Simulation summary

| compound | space group | case | method | cell volume per atom [Å^3/atom] | experiment |
|---|---|---|---|---|---|
| LaPO4 | I41/a | - | PBEsol | 12.2 | LaPO4 (P21/c): volume = 12.79 Å³/atom (diffraction) |
| CuAg3In2 | P1 | - | PBEsol | 17.4 | - |
| CdHg3Te4 | I-42m | - | LDA | 33.0 | - |
| Ni3PdIn8 | Pm-3m | - | r2SCAN | 20.1 | - |
| NaSrTlCl6 | P312 | - | MACE-MPA-0 (machine-learned potential) | 31.0 | - |
| AlBN2 | P-4m2 | -4.5% [100] uniaxial strain | PET-OMat-S (machine-learned potential) | 7.9 | - |
| CdHgS2 | R3m | - | r2SCAN | 25.7 | - |
| CsLiHgSe2 | I-4m2 | - | r2SCAN | 28.8 | - |
| Al2S2Se | Imm2 | - | MACE-MPA-0+D3(BJ) (machine-learned potential) | 22.2 | - |
| LaNiSi2 | R3m | - | WC | 18.4 | - |
| Cs3RbLi2P2 | Pm | +3% [100] uniaxial strain | PET-OMAD-S (machine-learned potential) | 33.2 | - |
| La2CuSiAl6 | P4mm | - | LAK | 20.2 | - |